Simulation summary

Na substituting for Si in Hf2Si [I4/mcm] (1 in 8) was studied in DFT (r2SCAN), where its lattice constant a equals 6.577 angstrom, its c-axis lattice parameter equals 5.253 angstrom, its average distance from the dopant site to its 10 nearest neighbors equals 2.854 angstrom and its change in cell volume per atom equals 2.208 %.
monoclinic Cd4Pd2Y3 [C2/m] was studied in PET-OMAD-S (machine-learned potential) (remark: doubtful: it relaxed to a cell whose proportions differ from the given one's by over 8%), where its mean atomic volume equals 22.0 Å3/atom.
Within BEEF-vdW, Co substituting for Au in Au [Im-3m] (1 in 32) (remark: doubtful: it includes the strain energy of another functional's geometry) is found to have a substitution energy of 1.05 eV.
Within DFT-PBEsol, cubic U3BaK4O12 [Im-3m] is found to have a lattice constant a of 8.785 angstrom. Experiment gives it a = 8.723 Å (diffraction).
ZrPd5As [P4/mmm] was studied in DFT (r2SCAN), where its N(E) within ~0.4 eV of E_F equals 0.354 states/eV per atom.
The (11-20) surface of trigonal Al3InN2As2 [P3m1] (film thickness 7.3 Å) was studied in HSE12s, where its theoretical smallest direct gap equals 1.248 eV.
Within DFT (r2SCAN), monoclinic WNbHf2C4 [C2/m] is found to have a theoretical energy gap of 0.00 eV.
Within hybrid DFT (HSE06), orthorhombic TaTlSe3 [Pnma] is found to have a mean atomic volume of 27.2 Å3/atom.
A Mn substitutional on Co (Mn_Co) (site 1 of 2) in G-phase Al16Co7Ti6 (1 in every 7 substituted) was studied in DFT (r2SCAN), where its N(E) within ~0.4 eV of E_F equals 0.642 states/eV per atom, its degree of spin polarisation around E_F equals -26.52 %, its net spin magnetic moment per cell equals 4.975 Bohr magnetons and its maximum spin magnetic moment on a single atom equals 2.356 Bohr magnetons.
A neutral Al-site vacancy (V_Al) in tetragonal ordered Ag3In0.5Al0.5 [P4/mmm] (vs. pure elements, 32 atoms/cell) was studied in r2SCAN+rVV10+SOC, where its E_form equals 0.89 eV.
The (11-20) surface of Pb2CdSeTe2 [P3m1] (8.7 Å film) was studied in WC, where its electron affinity χ equals 3.91 eV.
Within DFT (LDA), the (010) surface of RuIrO4 [Cmmm] (12.6 Å film) (remark: doubtful: it includes the strain energy of another functional's geometry) is found to have a surface energy of 1.85 J/m².
Within PET-OMAD-S+D3(BJ) (machine-learned potential), the (100) surface of tetragonal CdBe4Te5 [I-4m2] (film thickness 8.1 Å) is found to have a surface energy of 0.70 J/m².
Within hybrid DFT (HSE06), Sb substituting for Pt (next to 1 S, 1 Se and 4 Te) in Pt4SSe4Te3 [P1] (1 in 8) is found to have a N(E) within ~0.4 eV of E_F of 0.198 states/eV per atom.
Within HSE06+D3, a freestanding sheet of monoclinic ordered HfS1.5Te0.5 [C2/m] (1L) is found to have a theoretical smallest direct gap of 0.791 eV.
Within HSE06+D3(BJ), a freestanding sheet of monoclinic SbSe [C2/m] (2 layers thick) (remark: doubtful) is found to have a theoretical smallest direct gap of 0.280 eV.
The (101) surface of tetragonal Cu4Ni [I4/mmm] (film thickness 5.0 Å) was studied in vdW-DF-cx, where its N(E) within ~0.2 eV of E_F equals 0.727 states/eV per atom.
Within DFT-PBEsol, an Au substitutional on Al (Au_Al) in γ′-AlNi3 (1 in every 8 substituted) (remark: doubtful) is found to have a net spin magnetic moment per cell of 6.343 Bohr magnetons.
The (100) surface of tetragonal SnZnPdIr [I-4m2] (film thickness 8.3 Å) was studied in DFT-PBEsol, where its vacuum work function equals 4.62 eV.
Within GFN1-xTB (tight binding), a neutral Ge-site vacancy (V_Ge) (site 5 of 9) in rhombohedral ordered Sn0.0625Ge0.5625Si0.375 [R3m] (48-atom host supercell) is found to have a theoretical HOMO-LUMO energy gap ΔE_HL of 0.000 eV.
An Ag substitutional on Pd (Ag_Pd) in tetragonal Ni3PdPtFe3 [P4mm] (1 in every 4 substituted) was studied in SOGGA11 (remark: doubtful: it includes the strain energy of another functional's geometry), where its substitution energy equals 1.07 eV.
tetragonal Al5Y4La [P4/mmm] was studied in DFT (r2SCAN), where its theoretical energy gap equals 0.00 eV.
Within DFT (LDA), the (001) surface of pyrite-type FeTe2 [Pa-3] (film thickness 12.4 Å) is found to have an electron affinity χ of 4.79 eV.
Within optB88-vdW, monoclinic Si8Ge3C3Sn2 [Pm] is found to have a N(E) within ~0.4 eV of E_F of 0.122 states/eV per atom.
Within DFT-PBEsol, monoclinic Rh7V3 [C2/m] is found to have a formation energy per atom of -0.38 eV atom⁻¹.
Within DFT (r2SCAN), Na2MoCl2F4 [C2/m] (remark: doubtful) is found to have an electron band mass of 8.87 mₑ.
Within BLYP, the (100) surface of Ta3W2Mo3 [Immm] (8.0 Å film) (remark: doubtful: it includes the strain energy of another functional's geometry) is found to have a surface energy of 2.91 J/m².
LaIr2Ga2 [I4/mmm] was studied in HSE12s, where its N(E) within ~0.4 eV of E_F equals 0.390 states/eV per atom.
Ba2CaReO6 [I4/m] was studied in r2SCAN+SOC, where its theoretical energy gap equals 0.00 eV.
Within evGW0@r2SCAN, wurtzite SiC is found to have a theoretical largest energy gap near the Fermi level of 3.214 eV and a theoretical HOMO-LUMO energy gap ΔE_HL of 3.214 eV. In the lab, it shows a band gap of 3.2 eV (2H).
The (001) surface of Mg2ZnO3 [P4/nmm] (12.7 Å film) was studied in MS1, where its electron affinity χ equals 3.10 eV.
Within hybrid DFT (HSE06), a Zn substitutional on Al (Zn_Al) in monoclinic AlLaCa2N [P2/m] (1 in every 6 substituted) is found to have a N(E) within ~0.4 eV of E_F of 0.572 states/eV per atom.